DFT results

Task: estimate the r²SCAN result for Hf4FeCuP2 (Pm).
Answer: rigidity modulus 94.4 GPa, Young's modulus 236 GPa, negative ratio of transverse to axial strain 0.25, density ρ 11.3 g cm⁻³, B 158 GPa and universal anisotropic index 0.45

Q: What does r²SCAN give for K4Cu3Cl10 (I4/mmm)?
A: The rigidity modulus is 14.3 GPa, the Young's modulus is 37.5 GPa, the negative ratio of transverse to axial strain is 0.31, the density ρ is 2.92 g cm⁻³, the B is 33.5 GPa and the universal anisotropic index is 0.22.

Task: estimate the r²SCAN result for Hf5Ge4 (Pnma).
Answer: rigidity modulus 80.0 GPa, Young's modulus 201 GPa, negative ratio of transverse to axial strain 0.26, density ρ 11.7 g cm⁻³, B 137 GPa and universal anisotropic index 0.18

Task: estimate the r²SCAN result for La7Sb (Fm-3m).
Answer: rigidity modulus 20.7 GPa, Young's modulus 51.4 GPa, negative ratio of transverse to axial strain 0.24, density ρ 6.81 g cm⁻³, B 33.2 GPa and universal anisotropic index 0.34

Q: What does r²SCAN give for HfZrSi4 (Amm2)?
A: The rigidity modulus is 102 GPa, the Young's modulus is 243 GPa, the negative ratio of transverse to axial strain is 0.20, the density ρ is 6.42 g cm⁻³, the B is 130 GPa and the universal anisotropic index is 0.30.

Task: estimate the r²SCAN result for Pt3CuB (C2/m).
Answer: rigidity modulus 59.1 GPa, Young's modulus 162 GPa, negative ratio of transverse to axial strain 0.37, density ρ 15.8 g cm⁻³, B 202 GPa and universal anisotropic index 1.0

Task: estimate the r²SCAN result for low-temperature monoclinic BiPO4.
Answer: rigidity modulus 49.1 GPa, Young's modulus 128 GPa, negative ratio of transverse to axial strain 0.30, density ρ 6.80 g cm⁻³, B 106 GPa and universal anisotropic index 0.51
Measurements on it find a bulk modulus of 101 GPa (monazite-type monoclinic (phase II), 300 K, high-pressure powder XRD). Measurements on BiPO4 (P21/m) find a density of 6.323 g/cm³.

Q: What does r²SCAN+U give for quadruple perovskite YCu3Co4O12?
A: The rigidity modulus is 137 GPa, the Young's modulus is 348 GPa, the negative ratio of transverse to axial strain is 0.27, the density ρ is 6.59 g cm⁻³, the B is 249 GPa and the universal anisotropic index is 0.10.

Q: What does r²SCAN give for Ca2InS4 (P-1)?
A: The rigidity modulus is 22.9 GPa, the Young's modulus is 57.4 GPa, the negative ratio of transverse to axial strain is 0.25, the density ρ is 3.24 g cm⁻³, the B is 38.4 GPa and the universal anisotropic index is 0.16.

Q: What does r²SCAN+rVV10 give for Ba3Al3P5 (R-3c)?
A: The rigidity modulus is 23.6 GPa, the Young's modulus is 60.3 GPa, the negative ratio of transverse to axial strain is 0.28, the density ρ is 3.62 g cm⁻³, the B is 45.1 GPa and the universal anisotropic index is 0.55.
When Ba3Al3P5 (R-3c) is measured, the density is 3.624 g/cm³ (rhombohedral, 200 K, X-ray density).

Q: What does r²SCAN give for Sc2ZrPd (P4/mmm)?
A: The rigidity modulus is 37.1 GPa, the Young's modulus is 97.5 GPa, the negative ratio of transverse to axial strain is 0.31, the density ρ is 5.72 g cm⁻³, the B is 84.7 GPa and the universal anisotropic index is 0.38.

Task: estimate the r²SCAN result for Sc2AuGe (P21/m).
Answer: rigidity modulus 46.6 GPa, Young's modulus 121 GPa, negative ratio of transverse to axial strain 0.30, density ρ 7.48 g cm⁻³, B 99.0 GPa and universal anisotropic index 1.2

Q: What does r²SCAN give for LuIrSi (Pnma)?
A: The rigidity modulus is 92.5 GPa, the Young's modulus is 235 GPa, the negative ratio of transverse to axial strain is 0.27, the density ρ is 12.9 g cm⁻³, the B is 168 GPa and the universal anisotropic index is 0.31.

Q: What does r²SCAN+rVV10 give for C30H22Br8Cd2N4O12 (P-1)?
A: The rigidity modulus is 7.3 GPa, the Young's modulus is 19.6 GPa, the negative ratio of transverse to axial strain is 0.34, the density ρ is 2.63 g cm⁻³, the B is 17.0 GPa and the universal anisotropic index is 5.2.

Q: What does r²SCAN give for Sc4Pt2AgGa (R-3m)?
A: The rigidity modulus is 42.8 GPa, the Young's modulus is 115 GPa, the negative ratio of transverse to axial strain is 0.34, the density ρ is 8.43 g cm⁻³, the B is 119 GPa and the universal anisotropic index is 0.44.

Q: What does r²SCAN give for Y4MgRu2Zn (R-3m)?
A: The rigidity modulus is 28.7 GPa, the Young's modulus is 77.2 GPa, the negative ratio of transverse to axial strain is 0.35, the density ρ is 6.22 g cm⁻³, the B is 84.5 GPa and the universal anisotropic index is 0.00.

Task: estimate the r²SCAN+U+rVV10 result for α-VTeO4.
Answer: rigidity modulus 32.9 GPa, Young's modulus 79.9 GPa, negative ratio of transverse to axial strain 0.21, density ρ 5.19 g cm⁻³, B 37.3 GPa and universal anisotropic index 4.3

Q: What does r²SCAN give for filled skutterudite BaOs4Sb12?
A: The rigidity modulus is 58.1 GPa, the Young's modulus is 147 GPa, the negative ratio of transverse to axial strain is 0.27, the density ρ is 9.43 g cm⁻³, the B is 107 GPa and the universal anisotropic index is 0.31.

Task: estimate the r²SCAN result for Ni7Pd5 (C2/m).
Answer: rigidity modulus 65.9 GPa, Young's modulus 177 GPa, negative ratio of transverse to axial strain 0.34, density ρ 10.3 g cm⁻³, B 185 GPa and universal anisotropic index 0.87

Q: What does r²SCAN give for Cu2ScO4 (C2/c)?
A: The rigidity modulus is 77.0 GPa, the Young's modulus is 203 GPa, the negative ratio of transverse to axial strain is 0.32, the density ρ is 5.67 g cm⁻³, the B is 185 GPa and the universal anisotropic index is 0.54.

Task: estimate the r²SCAN result for YCuAu4Ga2 (R-3m).
Answer: rigidity modulus 26.8 GPa, Young's modulus 74.4 GPa, negative ratio of transverse to axial strain 0.39, density ρ 12.4 g cm⁻³, B 106 GPa and universal anisotropic index 2.0

Q: What does r²SCAN give for LaMg3Zn3 (P63/m)?
A: The rigidity modulus is 8.5 GPa, the Young's modulus is 23.9 GPa, the negative ratio of transverse to axial strain is 0.41, the density ρ is 4.49 g cm⁻³, the B is 42.8 GPa and the universal anisotropic index is 13.

Task: estimate the r²SCAN+rVV10 result for Bi2Cu2ScO4Se2 (I4/mmm).
Answer: rigidity modulus 44.8 GPa, Young's modulus 114 GPa, negative ratio of transverse to axial strain 0.27, density ρ 7.75 g cm⁻³, B 76.6 GPa and universal anisotropic index 0.86

Task: estimate the r²SCAN result for Zr3Rh2Pd (P4/mmm).
Answer: rigidity modulus 22.7 GPa, Young's modulus 65.1 GPa, negative ratio of transverse to axial strain 0.43, density ρ 9.02 g cm⁻³, B 164 GPa and universal anisotropic index 3.4